Computed values

When ZnSiO₃ (space group R32) (under biaxial strain of +2% in the (0001) plane, other dimensions fixed) is calculated with HSE06@PBE, the calculated energy band gap is 4.83 eV.
When hexagonal close-packed Y is calculated with r²SCAN, the lowest optical-branch frequency at the BZ center (negative for an imaginary mode) is 86.55 cm^-1.
We ran LDA on Ni and found that its bulk modulus is 265 GPa. When it is measured, the bulk modulus is 188 GPa (fcc, 0 K).
We ran MACE-MPA-0 (machine-learned potential) on W3Co3Ge2Si (space group P-6) and found that its formation energy per atom is -0.11 eV per atom.
When Pb2ZrTiO6 (space group P4/mmm) is calculated with GGA-PBEsol (remark: doubtful), the effective mass of electrons is 0.75 m_0.
We ran r²SCAN+rVV10 on NbWMo2Se8 (space group P-6m2) (+1.5% uniaxial strain along [1-100]) and found that its cell volume per atom is 21.3 Å³/atom.
When BaSnO₂Se (space group P4/mmm) (in the unit cell of BaSnO₂S) is calculated with GGA-PBE, the average nearest-neighbor distance is 2.393 Å and the mean bond length between the Se site and its 2 nearest neighbours is 2.531 Å.
We ran GGA-PBE on CaBiI (space group Fmmm) (under an applied pressure of 2 GPa) and found that its maximum first-shell Bi–neighbour separation r_max is 3.110 Å and its relative change in volume ΔV/V0 is -6.513 %.
We ran LAK on YGa₂AlN₄ (space group Pm) and found that its effective mass of electrons is 0.22 m_0.
When BaSrCaMgSi₂O₈ (space group P3m1) is calculated with GGA-PBE, the effective mass of electrons is 0.42 m_0.
We ran GGA-PBE on ordered In₀.₅Al₀.₅P₀.₅Sb₀.₅ (space group R3m) and found that its formation energy per atom is -0.24 eV per atom.
When delta-WC (under +1.2% shear between [11̄00] and [112̄0]) is calculated with WC+SOC, the calculated energy band gap is 0.00 eV. As measured, unstrained WC (P-6m2) has a band gap of 0 eV (a metal, no gap).
We ran TPSS on TeCrO6 (space group Amm2) and found that its density of states within about 0.2 eV of the Fermi energy is 0.157 states/eV per atom.
When Bi2RuFeO6 (space group R3) (-3% uniaxial strain along [0001]) is calculated with GGA-PBE, the density of states within about 0.2 eV of the Fermi energy is 0.647 states/eV per atom, the DOS spin polarization near EF is 36.66 %, the largest local magnetic moment (spin contribution) is 3.494 Bohr magnetons, the energy relative to the unstrained structure is 2.544 meV per atom and the uniaxial stress (tension positive) is -1.855 GPa.
We ran Tersoff (force field) on SC16 GaAs (space group Pa-3) (at 4 GPa) (remark: doubtful: the result may have an error that comes from the set-up or the analysis) and found that its cell volume per atom is 19.6 Å³/atom. When GaAs (F-43m) at ambient pressure is measured, the volume is 22.59 Å³/atom (diffraction).
We ran SCAN on Li2F (space group P-3m1) (remark: doubtful) and found that its density of states within about 0.2 eV of the Fermi energy is 0.122 states/eV per atom.
When ZrNbSi2 (space group Pmmm) is calculated with r²SCAN, the mass per unit volume is 5.915 g/cm3, the average nearest-neighbor distance is 2.666 Å, the cell parameter a is 3.737 Å, the b lattice parameter is 3.803 Å, the unit-cell parameter c is 4.747 Å and the mean bond length between the Nb site and its 12 nearest neighbours is 2.909 Å.
We ran PBE+D3(BJ) on MoVS2Se2 (space group P3m1) and found that its cell parameter a is 3.213 Å, its unit-cell parameter c is 12.14 Å, its mass per unit volume is 5.643 g/cm3, its average nearest-neighbor distance is 2.413 Å, its shortest Mo nearest-neighbour distance is 2.401 Å and its maximum first-shell Mo–neighbour separation r_max is 2.525 Å.
When willemite-II Si₃N₄ (under an applied pressure of 6 GPa) is calculated with GGA-PBEsol, the lowest optical-branch frequency at the BZ center (negative for an imaginary mode) is 271.3 cm^-1 and the average electronic part of the relative permittivity is 4.694. As measured, Si3N4 (amorphous) at ambient pressure has an electronic permittivity of 3.8.
We ran GGA-PBEsol on a two-dimensional crystal of GeS (+2.4% in-plane uniaxial strain perpendicular to the shortest lattice vector) and found that its calculated smallest valence-to-conduction band gap at the same k-point is 1.561 eV.
We ran vdW-DF-C09 on AuCuO4 (space group Amm2) and found that its density of states within about 0.2 eV of the Fermi energy is 0.592 states/eV per atom.
When Ga₃As₂Sb (space group P3m1) (in the unit cell of In₃As₂Sb) is calculated with LDA (remark: doubtful), the density of states within about 0.2 eV of the Fermi energy is 0.062 states/eV per atom.
When BiTeI (space group P2₁/c) is calculated with PBE0@PBE, the calculated energy band gap is 2.18 eV. In the lab, BiTeI (P3m1) shows an optical gap of 0.46 eV (E parallel to c, possibly direct transition).
When Co₃Sn₂Se₂ (space group R3̄m) is calculated with GGA-PBE, the density of states within about 0.2 eV of the Fermi energy is 0.527 states/eV per atom, the DOS spin polarization near EF is 41.23 % and the largest local magnetic moment (spin contribution) is 0.300 Bohr magnetons.